Simulation summary

PBEsol gives Ba2InAlO5 (Imma) an atomic volume of 15 Å^3/atom. In experiments on Ba2InAlO5 (P63/mmc), the volume is 15.78 Å³/atom (diffraction). PET-OMat-S (machine-learned potential) gives Cr7Ge (Pm-3) (remark: without LO-TO splitting) a maximum zone-center phonon frequency (no LO-TO splitting) of 309 cm⁻¹. PBEsol predicts that Ga2Al2PAs3 (Fmm2) ((001)-plane biaxial strain: +0.75%) (remark: doubtful) has a static k value of 13. PBEsol gives Na3Sr2CaAsSb2 (Amm2) an atomic volume of 29 Å^3/atom. BEEF-vdW gives Cd2Hg2ZnSe5 (R3m) ((10-10)-plane biaxial strain: +2.4%) an atomic volume of 30 Å^3/atom. mBEEF predicts that LaScP2 (P4/mmm) has a formation energy of -1.5 eV atom⁻¹. r2SCAN gives YGaCO (R-3m) ([1-100] axis strained by -4.5%, remaining dimensions unchanged) a theoretical Eg^dir of 1.811 eV. PBEsol gives potassium diiodoaurate (KAuI2) (C2/m) an atomic volume of 40 Å^3/atom. r2SCAN gives Hf3TiO8 (C2/m) (-2.4% biaxial strain in the (001) plane) a static k value of 50. PBEsol predicts that MgZrIrCo (F-43m) (+1.5% biaxial strain in the (110) plane) (remark: without LO-TO splitting) has a maximum zone-center phonon frequency (no LO-TO splitting) of 318 cm⁻¹. HSE06+BSE predicts that Rb2Zn2OSe2 (C2/m) has a n at 589 nm including e–h interaction of 2.442. PBEsol predicts that Li2HgGeTe4 (I-42m) (remark: doubtful) has an electron effective mass m* of 0.09 m₀.